| Crystal | Symmetry | System | Theory | Remark | Result | lab value |
|---|---|---|---|---|---|---|
| ordered Sn₀.₂₅Ge₀.₇₅ | #156 | - | DFT-PBEsol | - | near-Fermi-level density of states (DOS, window half-width ≈ 0.4 eV) 0.130 states/eV per atom | - |
| SnMgAs₂ | #160 | Ge substituting for As (next to 3 Mg and 1 Sn), 1 in 14 | DFT-PBEsol | - | near-Fermi-level density of states (DOS, window half-width ≈ 0.4 eV) 0.231 states/eV per atom | - |
| lanthanum hexaboride | #221 | - | PBE+D3(BJ) | doubtful | near-Fermi-level density of states (DOS, window half-width ≈ 0.4 eV) 0.132 states/eV per atom | - |
| ordered Na₀.₅Li₀.₅Ga₄ | #12 | neutral interstitial Li, 30-atom cell | DFT-PBE | - | near-Fermi-level density of states (DOS, window half-width ≈ 0.4 eV) 0.209 states/eV per atom | - |
| TaSnS2 | P63/mmc | neutral S vacancy, 32-atom cell | PW91 | doubtful | near-Fermi-level density of states (DOS, window half-width ≈ 0.4 eV) 0.266 states/eV per atom | - |
| TaVC | P3m1 | neutral Ta-on-V antisite, 27-atom cell | DFT (LDA) | - | near-Fermi-level density of states (DOS, window half-width ≈ 0.4 eV) 0.507 states/eV per atom | - |
| Al₄CoPt | #97 | - | DFT-PBE | - | near-Fermi-level density of states (DOS, window half-width ≈ 0.4 eV) 0.526 states/eV per atom | - |
| InGaNAs | Pmm2 | Si substituting for As, under -2% of biaxial strain in the (100) plane (on the ordered crystal's own axes), 25% Si | DFT-PBEsol | - | near-Fermi-level density of states (DOS, window half-width ≈ 0.4 eV) 0.168 states/eV per atom | - |
| HfZrTi2Si8 | Cm | Sb substituting for Si (site 5 of 6), 1 in 16 | DFT (LDA) | - | near-Fermi-level density of states (DOS, window half-width ≈ 0.4 eV) 0.350 states/eV per atom | - |
| Si₃CGe₂ | #156 | Ga substituting for Si (next to 3 C and 1 Ge), under +2.25% of biaxial strain in the (0001) plane (on the ordered crystal's own axes), 8.33% Ga | DFT-r2SCAN | - | near-Fermi-level density of states (DOS, window half-width ≈ 0.4 eV) 0.109 states/eV per atom | - |
| Ga₃Mn₆MgAs₃ | #187 | - | DFT-PBE | - | near-Fermi-level density of states (DOS, window half-width ≈ 0.4 eV) 0.584 states/eV per atom; near-E_F spin polarization -15.36 %; maximum site-projected spin moment 2.221 Bohr magnetons | - |
| In2Ga4P3Sb3 | Pmm2 | - | revPBE | - | near-Fermi-level density of states (DOS, window half-width ≈ 0.4 eV) 0.045 states/eV per atom | - |
| InAg₃ | #65 | Zn substituting for Ag (site 2 of 2), under +0.5% of biaxial strain in the (110) plane, 1 in 24 | optB88-vdW | - | near-Fermi-level density of states (DOS, window half-width ≈ 0.4 eV) 0.293 states/eV per atom | - |
| GaGe2SbTe5 | P3m1 | neutral Ga-on-Ge antisite (site 1 of 2), 36-atom cell | rev-vdW-DF2 | - | near-Fermi-level density of states (DOS, window half-width ≈ 0.4 eV) 0.371 states/eV per atom | - |
| MoZrSi | #69 | neutral vacancy on the Mo sublattice, 24-atom cell | DFT-PBE | - | near-Fermi-level density of states (DOS, window half-width ≈ 0.4 eV) 0.684 states/eV per atom | - |
| Ta2NbGe6 | C222 | - | DFT-PBEsol | - | near-Fermi-level density of states (DOS, window half-width ≈ 0.4 eV) 0.337 states/eV per atom; mixing energy relative to TaGe₂ and NbGe₂ in the P3212 structure -1.193 meV atom⁻¹ | - |
| face-centered cubic silver | - | - | DFT-PBE | - | near-Fermi-level density of states (DOS, window half-width ≈ 0.4 eV) 0.290 states/eV per atom; polycrystalline shear modulus in the Voigt-Reuss-Hill approximation 27.97 GPa; Hill-averaged Young's modulus 76.13 GPa; C11 111.6 GPa; C12 81.16 GPa; C44 42.02 GPa | shear modulus = 29.5 GPa, Young's modulus = 83 GPa (polycrystal, annealed, commercial purity), C11 = 124 GPa (single crystal, 300 K), C12 = 89.7 GPa (single crystal, 293 K, isothermal), C44 = 43.7 GPa (single crystal) |
| ordered TiSi₀.₅Ge₀.₅ | #12 | neutral vacancy on the Ti sublattice, 28-atom cell | r²SCAN+rVV10 | - | near-Fermi-level density of states (DOS, window half-width ≈ 0.4 eV) 0.606 states/eV per atom | - |
| NiCoHfSi₂ | #119 | neutral antisite Ni on the Co sublattice, 25-atom cell | DFT-PBEsol | - | near-Fermi-level density of states (DOS, window half-width ≈ 0.4 eV) 0.628 states/eV per atom; near-E_F spin polarization -0.90 %; cell spin magnetic moment 1.589 Bohr magnetons; maximum site-projected spin moment 0.246 Bohr magnetons | - |
| C14 Fe₂Ti | - | Mn substituting for Ti, 25% Mn | DFT-PBE | doubtful | near-Fermi-level density of states (DOS, window half-width ≈ 0.4 eV) 1.053 states/eV per atom; near-E_F spin polarization -1.33 %; cell spin magnetic moment 14.61 Bohr magnetons; maximum site-projected spin moment 3.270 Bohr magnetons | - |
| TaMoS₂Se₂ | #156 | neutral vacancy on the Se sublattice (next to 3 Ta), 24-atom cell | WC | - | near-Fermi-level density of states (DOS, window half-width ≈ 0.4 eV) 0.227 states/eV per atom | - |
| Ir₃RuO₈ | #65 | - | DFT (LDA) | - | near-Fermi-level density of states (DOS, window half-width ≈ 0.4 eV) 0.445 states/eV per atom | - |
| W₃GeSi₅ | #42 | - | DFT-r2SCAN | - | near-Fermi-level density of states (DOS, window half-width ≈ 0.4 eV) 0.111 states/eV per atom | - |
| Pd₂Pt | #139 | neutral vacancy on the Pt sublattice, 27-atom cell | DFT-PBE | doubtful | near-Fermi-level density of states (DOS, window half-width ≈ 0.4 eV) 1.576 states/eV per atom | - |